Simulation summary

Ti2CO (space group R-3m), on the lattice of Hf2CO by LDA → calculated bandgap energy 0.00 eV
K2Na2PBr (space group P4mm) by GW (G0W0 from PBE) → calculated bandgap energy 0.72 eV
rock-salt strontium selenide (space group Fm-3m) by r²SCAN → calculated bandgap energy 2.67 eV [expt.: band gap = 3.81 eV (NaCl structure, 2 K, indirect, X-Gamma)]
CdZnSSe (space group P3m1) by GLLB-SC → calculated bandgap energy 2.13 eV [expt.: Cd0.5Zn0.5S0.5Se0.5 (wurtzite, P63mc): band gap = 2.43 eV (film, 300 K, optical transmission)]